DFT results

Formula  Symmetry  System  Theory  Remark  Result  experimental value
AgZnAsO4  I-4, #82  +0.75% biaxial strain in the (001) plane  MACE-MPA-0 (machine-learned potential)  -  energy relative to the unstrained cell 0.403 meV/atom; mean in-plane stress, positive in tension 0.547 GPa  -
H4PF  P-43m, #215  -  PBEsol  doubtful: two programs disagree under PBEsol  static permittivity 86.0  -
ZnFeP2O7  P1, #1  -  GAM  -  volume 11.9 Å³/atom  -
Tl2BaPtO4  I-4m2, #119  -  r2SCAN+D3(BJ)-ATM  -  density of states within about 0.2 eV of the Fermi level 1.134 states/eV per atom  -
Fe4Pt5  I4/mmm, #139  -  MACE-MPA-0 (machine-learned potential)  -  volume 14.4 Å³/atom  -
dicobalt nitride  Pnnm, #58  +0.8% biaxial strain in the (001) plane  r2SCAN+rVV10  -  volume 8.9 Å³/atom  unstrained Co2N (Pnnm): volume = 9.52 Å³/atom (diffraction)
defect chalcopyrite manganese gallium selenide  -  -  LDA  -  lowest optical phonon at the zone centre (negative if imaginary) 73.29 cm⁻¹  -
Ga3AlSbAs3  Amm2, #38  -  r2SCANh  -  calculated band gap 0.74 eV  -
Cs2SeI4  I4/mmm, #139  -1.5% biaxial strain in the (001) plane  r2SCAN+D4  -  lowest optical phonon at the zone centre (negative if imaginary) 11.30 cm⁻¹; mean electronic relative permittivity 3.813; long-wavelength refractive index (mean over directions) 1.953  -
B2PN  P-4m2, #115  -  TM  -  energy of formation -0.30 eV/atom  -
B2 PdAl  Pm-3m, #221  +2.4% biaxial strain in the (001) plane, other dimensions held  r²SCAN  -  density of states within about 0.2 eV of the Fermi level 0.309 states/eV per atom; mean Fermi velocity 10.90 10⁵ m/s; energy relative to the unstrained cell 16.61 meV/atom; mean in-plane stress, positive in tension 7.463 GPa  -
CoPd5  P-62m, #189  -  SevenNet-0 (machine-learned potential)  -  lowest optical phonon at the zone centre (negative if imaginary) 82.25 cm⁻¹  -